DFT results

At the r2SCAN meta-GGA level, IKO6Pt (P312) ((11-20) in-plane biaxial strain of +0.75%) shows an energy difference ΔE with respect to the unstrained lattice of 0.541 meV per atom and a mean biaxial stress (tension positive) of 0.746 GPa.
According to DFT (PBEsol), AsP2RbZn4 (P4/mmm) has a formation enthalpy of -0.27 eV per atom.
At the HISS level, Hg3S4Se2Zn3 (Cm) shows a lowest zone-centre optic mode frequency (negative when imaginary) of 29.25 cm-1.
According to PET-OMat-S (machine-learned potential), Cr5W (Cmmm) has a volume per atom of 12.4 Å3/atom.
At the DFT (PBEsol) level, delafossite PdCoO2 (R-3m) shows a N(E) within ~0.2 eV of EF of 0.163 states/eV per atom, an average vF of 5.265 10⁵ m/s, a direction-averaged Drude plasma frequency of 3.570 eV, an ωp (basal plane) of 4.366 eV, an orientation-averaged ρλ product of 22.59 10⁻¹⁶ Ω m² and a resistivity–mean free path product in the basal plane of 15.12 10⁻¹⁶ Ω m². In experiments on it, the plasma energy is 4.13 eV (in the basal plane, Drude-Lorentz fit to infrared conductivity) and the plasma energy is 4.13 eV (in the basal plane, at 295 K, from the optical conductivity, on a single crystal).
According to MACE-MPA-0 (machine-learned potential), BiCs3Nb2O9 (P-3m1) has a volume per atom of 15.8 Å3/atom.
According to HSE06 hybrid DFT, Ba2LuNbO6 (Fm-3m) has a calculated energy gap of 4.59 eV.
According to r2SCAN-L, tantalum disulfide (TaS2) (P-3m1) (in the TaSe2 lattice) has a N(E) within ~0.2 eV of EF of 0.642 states/eV per atom and an average vF of 4.481 10⁵ m/s.
At the r2SCAN+rVV10+SOC level, Cl6MgSrTl2 (R-3) (remark: doubtful) shows a me* of 0.94 mₑ.
According to HSE06 hybrid DFT, Pd7Ti (Fm-3m) ((001) in-plane biaxial strain of -1.5%) has a calculated energy gap of 0.00 eV.
At the HSE06 hybrid DFT level, Ga2Hg2Sr (I4/mmm) shows an incompressibility of 46 GPa.
According to DFT (PBEsol), Y2ZnSb4 (P-4m2) has a stiffness matrix element C33 of 74.87 GPa, a stiffness matrix element C44 of 37.18 GPa, a Poisson's ratio (Voigt–Reuss–Hill average) of 0.269, a polycrystalline longitudinal sound velocity of 4.113 km s⁻¹, a polycrystalline transverse sound velocity of 2.311 km s⁻¹ and an elastic Debye temperature θD of 260.8 K.
At the DFT-LDA level, ordered Ta0.5Nb0.5Mo (Fm-3m) shows a volume per atom of 15.9 Å3/atom.
According to PBEsol+SOC, ordered Sc0.5In0.5N (R3m) (+0.75% [0001] uniaxial strain) has a calculated direct band gap of 1.248 eV.
At the DFT-LDA level, GeBi4STe6 (P-3m1) (remark: doubtful: the gap is so narrow that the bands may be inverted) shows a me* of 0.14 mₑ.
At the PET-OMat-S (machine-learned potential) level, chalcopyrite cadmium germanium phosphide (+1% equibiaxial strain in (001), other strain components zero) (remark: without LO-TO splitting) shows a highest Γ-point phonon frequency of 354 cm-1.